Q: What does LDA give for CuCo₄Ti₃ (R3̄m)?
A: The calculated band gap is 0.00 eV.

Task: estimate the r²SCAN+SOC result for Au2SnSb2 (R-3m) (+3% biaxial strain in the (0001) plane).
Answer: density of states within about 0.2 eV of the Fermi level 0.461 states/eV per atom

Task: estimate the MACE-MPA-0+D3(BJ) (machine-learned potential) result for AlScGe2O7 (C2).
Answer: bulk modulus 155 GPa

Task: estimate the r²SCAN+D3(BJ) result for COSe (R3m).
Answer: elastic constant C33 32.46 GPa, elastic constant C44 2.75 GPa and Poisson's ratio (Hill average) 0.244

Q: What does r²SCAN-L give for BiYNa₂Te₄ (P2/m)?
A: The hole mass (harmonic mean over directions) is 0.421 m_e.

Q: What does LDA give for Cu₃Ni₄Co (Cmmm)?
A: The volume is 10.3 Å³/atom.

Q: What does GGA-PBEsol give for Fe₂Ba₂OSe₂Br₂ (I4/mmm)?
A: The density of states within about 0.2 eV of the Fermi level is 0.498 states/eV per atom, the spin polarisation near the Fermi level is -53.78 % and the largest spin moment on one atom is 3.319 μB.

Q: What does MS-PBEl give for Al₆NiCu₃Co₂ (Pm) (uniaxially strained by +4.5% along [001])?
A: The density of states within about 0.4 eV of the Fermi level is 0.358 states/eV per atom.

Task: estimate the PET-OMAD-S+D3(BJ) (machine-learned potential) result for C40H60N2O6 (P-1) (at 2 GPa).
Answer: volume 6.9 Å³/atom
In experiments on C40H60N2O6 (P-1) at ambient pressure, the volume is 8.25 Å³/atom (120 K, diffraction).

Q: What does MACE-MPA-0 (machine-learned potential) give for MgPb3SnTe5 (R3m)?
A: The elastic constant C44 is 29.58 GPa, the Poisson's ratio (Hill average) is 0.278, the longitudinal speed of sound in a polycrystal is 3.075 km/s, the transverse speed of sound in a polycrystal is 1.704 km/s and the elastic Debye temperature is 176.0 K.

Q: What does optB88-vdW give for SnCdPb₂S₄ (Cmmm) (remark: doubtful: it includes the strain energy of another functional's geometry)?
A: The formation energy is -0.70 eV/atom.

Task: estimate the GGA-PBEsol result for Cs₂SeS₂ (Cmc2₁) (ε = -3% along [001], all other strain components zero).
Answer: hole mass (harmonic mean over directions) 2.079 m_e, energy relative to the unstrained cell 2.383 meV/atom and uniaxial stress, positive in tension -0.734 GPa